First-principles data

compound & space group & system & method & remark & result & experiment \\
\hline
Ba$_2$BiTaO$_6$ & P4/mmm & at 12 GPa & DFT-PBE & - & atomic volume 15.0 Å^3/atom & - \\
TaV$_2$ Laves phase & Fd$\bar{3}$m & -0.75% [001] uniaxial strain & DFT-PBE & - & calculated density 10.33 g cm⁻³; average nearest-neighbor distance 2.661 Å; shortest Ta–neighbor distance in the first coordination shell 2.944 Å; maximum distance from Ta to its first-shell neighbors 3.091 Å; mean ε$_{trans}$ 0.301 % & - \\
TiAu$_3$Al$_8$ & C222 & - & DFT-PBEsol & - & calculated density 6.812 g cm⁻³; average nearest-neighbor distance 2.689 Å; unit-cell edge length a 5.314 Å; b lattice parameter 9.126 Å; c lattice constant 8.592 Å; mean bond length between the Au site and its 10 nearest neighbours 2.716 Å & - \\
siderite (FeCO$_3$) & R$\bar{3}$c & without spin polarization & DFT-r2SCAN & doubtful: it includes the strain energy of another functional's geometry & E − E$_{FM}$ (reference started ferromagnetic) 868.3 meV per Fe atom & - \\
zinc blende SiGe & - & - & MACE-MPA-0 (machine-learned potential) & - & atomic volume 21.7 Å^3/atom & - \\
Al2SbAs & P-4m2 & - & DFT (LDA) & - & heat of formation -0.30 eV atom⁻¹ & - \\
ZrSnSSe$_3$ & P3m1 & -1.2% biaxial strain parallel to (0001) & r2SCAN+D3(BJ) & - & strain component in the direction normal to (0001) 0.677 % & - \\
HfTa$_2$NbO$_8$ & Imm2 & +0.8% biaxial strain parallel to (100) & DFT-r2SCAN & - & density of states N(E) averaged over approximately E$_F$ ± 0.4 eV 0.287 states/eV per atom; E(ε) − E(0) 2.438 meV atom⁻¹; half-trace of the in-plane stress tensor (compression negative) 4.142 GPa & - \\
Ti$_2$CN & R$\bar{3}$m & - & DFT-PBE & - & atomic volume 9.9 Å^3/atom & - \\
TiO$_2$ & P4$_2$/nmc & - & PET-OMat-S+D3(BJ) (machine-learned potential) & - & atomic volume 9.9 Å^3/atom & TiO2 (P42/mnm): volume = 10.39 Å³/atom (300 K, diffraction) \\
Ru$_2$P & Fm$\bar{3}$m & - & DFT-r2SCAN & - & heat of formation -0.36 eV atom⁻¹ & - \\
GeSi$_3$O$_8$ & Cmmm & -0.8% biaxial strain parallel to (001) & rigid-ion Morse (force field) & - & atomic volume 8.5 Å^3/atom & - \\
Sn4C9Si3 & P3m1 & - & DFT-PBEsol & - & heat of formation 0.93 eV atom⁻¹ & - \\
V$_2$S$_5$ & Cmmm & at 1.5 GPa & DFT-PBE & - & density of states N(E) averaged over approximately E$_F$ ± 0.2 eV 0.518 states/eV per atom; spin polarization near E$_F$ 16.33 %; largest local magnetic moment (spin contribution) 0.599 μ_B & - \\
tetragonal PbTiO3 & P4mm & -0.5% biaxial strain in the (001) plane & DFT-PBE & - & E(ε) − E(0) 0.343 meV atom⁻¹; half-trace of the in-plane stress tensor (compression negative) -0.805 GPa & - \\
Ba$_2$LaFeO$_6$ & Fm$\bar{3}$m & - & PW91+U & - & largest local magnetic moment (spin contribution) 2.922 μ_B & - \\